Calculated properties

- Ta3Nb3V2N8 (P3m1), -2.4% biaxial strain in the (0001) plane: PBEsol N(E) within ~0.4 eV of E_F 0.111 states/eV per atom, elastic strain energy 30.47 meV atom⁻¹, mean biaxial stress (tension positive) -20.61 GPa
- GeS, 2D sheet, isotropic in-plane strain of +1%: HSEsol EA 3.18 eV
- AlBiO3 (R3m): PBEsol V/N 11.1 Å^3/atom
- SnPbSeTe (R3m), -1.2% uniaxial strain along [0001]: rev-vdW-DF2 a-axis length 4.452 Å, length of lattice vector c 21.45 Å, D_calc 7.205 g/cm³, mean nearest-neighbor separation 3.082 Å, shortest Sn nearest-neighbour distance 3.030 Å, maximum first-shell bond length around tin 3.173 Å
- wurtzite ZnS: PBEsol V/N 19.7 Å^3/atom; vs expt.: volume = 19.81 Å³/atom (diffraction)
- Ta2O5 (Pmmn): HSE06@PBE calculated bandgap 4.01 eV; vs expt.: Ta2O5 (phase not stated): band gap = 4.2 eV (300 K)
- SnMn3 (P63/mmc): PBEsol a-axis length 5.367 Å, length of lattice vector c 4.248 Å, D_calc 8.884 g/cm³, mean nearest-neighbor separation 2.494 Å, shortest Mn nearest-neighbour distance 2.430 Å, maximum first-shell bond length around manganese 2.937 Å
- Mg2Cd4Se3Te3 (P3m1), -1.6% uniaxial strain along [11-20]: MACE-MPA-0+D3(BJ) (machine-learned potential) V/N 31.0 Å^3/atom
- TiCo2MnO6 (R3): PBE magnetic moment per atom 0.30 μB/atom
- Mg6CdZnO8 (P4/mmm), +1.5% biaxial strain in the (001) plane: PET-MAD-S 1.6 (machine-learned potential) elastic strain energy 4.012 meV atom⁻¹, mean biaxial stress (tension positive) 4.129 GPa
- Ta2ZrN3 (C2/m), at a pressure of 10 GPa: r²SCAN N(E) within ~0.4 eV of E_F 0.361 states/eV per atom
- Cd2SeTe (P3m1), +2.25% biaxial strain in the (0001) plane: LAK V/N 34.8 Å^3/atom
- rhombohedral GeSe (R3m): LDA calculated smallest direct gap 0.413 eV; vs expt.: GeSe (orthorhombic layered, Pnma): smallest direct gap = 1.21 eV (300 K, photoreflectance)
- BiSbSeTe2, 2D sheet, isotropic in-plane strain of +1.5%: PBE0@PBE (remark: doubtful) EA 4.29 eV
- VOBr, 2D sheet, uniaxial ε = +1% along the shortest lattice translation: PBE magnetic moment per atom 0.67 μB/atom
- Ba2TiRuO6 (Amm2), +1.5% biaxial strain in the (001) plane: r²SCAN (remark: doubtful) N(E) within ~0.2 eV of E_F 0.141 states/eV per atom, largest local magnetic moment (spin contribution) 1.405 Bohr magnetons